crystal & space group & case & functional & remark & result & experimental value \\
\hline
rhombohedral MgZn3Si2S8 & R-3m & - & PET-OMat-S (machine-learned potential) & - & modulus of rigidity (Hill average) 34.72 GPa; Young's modulus E in the Hill approximation 90.86 GPa; maximum zone-centre phonon frequency ω_max of the modelled cell 430.8 cm⁻¹; energy of mixing ΔE_mix (reference states: Mg2SiS4 and Zn2SiS4, both in space group Fd-3m) 1.510 meV per atom; Hill-averaged Poisson ratio 0.308; polycrystalline longitudinal sound velocity 6.052 km s⁻¹ & - \\
tetragonal HfTiNbCu & P4mm & - & vdW-DF3-opt1 & - & density of electronic states g(E) within roughly 0.2 eV on either side of the Fermi level 1.113 states/eV per atom; average v_F 3.303 10⁵ m/s & - \\
monoclinic CdSnZn2Te4 & C2/m & under biaxial strain of +3% in the (010) plane & BLYP & - & density of electronic states g(E) within roughly 0.2 eV on either side of the Fermi level 0.179 states/eV per atom & - \\
Gd2Ni2GeSi & P-6m2 & - & PET-OMat-S (machine-learned potential) & - & ΔH_f -0.75 eV/atom & - \\
orthorhombic La2ZrScGe2 & Immm & under 8 GPa pressure & DFT (r2SCAN) & - & d_max from Ge to its first coordination shell 3.159 Å; ΔV/V -9.888 % & - \\
cubic Laves phase ZrCo2 & - & +1.6% [001] uniaxial strain & TM & - & V/N 13.3 Å^3/atom & unstrained ZrCo2 (Fd-3m): volume 13.89 Å³/atom (diffraction) \\
tetragonal Y2Ga & I4/mcm & - & DFT-PBEsol & without LO-TO splitting & maximum zone-center phonon frequency (no LO-TO splitting) 166 cm⁻¹ & - \\
tetragonal MgHgS2 & P-4m2 & - & DFT-PBEsol & - & V/N 23.8 Å^3/atom & - \\
trigonal Ga4P2AsSb & P3m1 & +2% [1-100] uniaxial strain & SG4 & - & V/N 22.8 Å^3/atom & - \\
Ca4GaP & P4/mmm & - & DFT (r2SCAN) & - & V/N 29.8 Å^3/atom & - \\
orthorhombic KRb3Pd2H4 & Amm2 & -0.8% [010] uniaxial strain & hybrid DFT (HSE06) & - & d_max from Pd to its first coordination shell 1.710 Å; strain averaged over the two transverse directions 0.158 % & - \\
rhombohedral VMoC2 & R3m & - & mBEEF & - & density of electronic states g(E) within roughly 0.2 eV on either side of the Fermi level 0.477 states/eV per atom; average v_F 3.789 10⁵ m/s & - \\
rhombohedral SrPdPt3Ag & R3m & - & hybrid DFT (HSE06) & - & calculated band-gap energy 0.00 eV & - \\
rhombohedral WSSe & R3m & - & r2SCAN+D3(BJ) & - & V/N 19.2 Å^3/atom & - \\
tetragonal Sr3ZnN2O & P4/mmm & - & DFT (LDA) & - & ΔH_f -1.65 eV/atom & - \\
Ba4AsBiO & I4mm & - & HISS & - & harmonic mean of the directional hole effective masses 0.314 m_e; modulus of rigidity (Hill average) 20.83 GPa; Young's modulus E in the Hill approximation 52.53 GPa; C11 65.98 GPa; C12 25.85 GPa; C13 20.72 GPa & - \\
rhombohedral NiB4 & R-3m & under biaxial strain of +2% in the (0001) plane & PBEsol+DMFT & - & calculated band-gap energy 0.00 eV & - \\
rhombohedral CuInTe2 & R3m & - & rev-vdW-DF2 & doubtful: it includes the strain energy of another functional's geometry & ΔE relative to I-42d 36.05 meV per atom & - \\
Hf3Te2 & I4/mmm & +0.75% biaxial strain in the (001) plane & r2SCAN-L & - & density of electronic states g(E) within roughly 0.2 eV on either side of the Fermi level 0.488 states/eV per atom & - \\
hexagonal SiSn & P6_3mc & under biaxial strain of +2% in the (0001) plane & GFN1-xTB (tight binding) & - & lowest q = 0 optical phonon frequency ν_opt (minus sign if imaginary) 22.58 cm⁻¹ & - \\
trigonal CaScCu2Pb2 & P-3m1 & under biaxial strain of +1% in the (0001) plane & vdW-DF3-opt2 & - & density of electronic states g(E) within roughly 0.2 eV on either side of the Fermi level 0.502 states/eV per atom; average in-plane normal stress (+ tensile, − compressive) 0.493 GPa & - \\
trigonal MgScZr & P3m1 & - & DFT-PBEsol & - & compression modulus 60 GPa & - \\
trigonal Ge2Y2S5 & P-3m1 & - & DFT (LDA) & - & harmonic mean of the directional hole effective masses 0.683 m_e; modulus of rigidity (Hill average) 26.01 GPa; Young's modulus E in the Hill approximation 66.53 GPa; C11 116.6 GPa; C12 30.80 GPa & - \\
tetragonal LaScGa2 & P4/mmm & +0.5% [001] uniaxial strain & hybrid DFT (HSE06) & - & density of electronic states g(E) within roughly 0.2 eV on either side of the Fermi level 0.445 states/eV per atom; average v_F 5.041 10⁵ m/s & - \\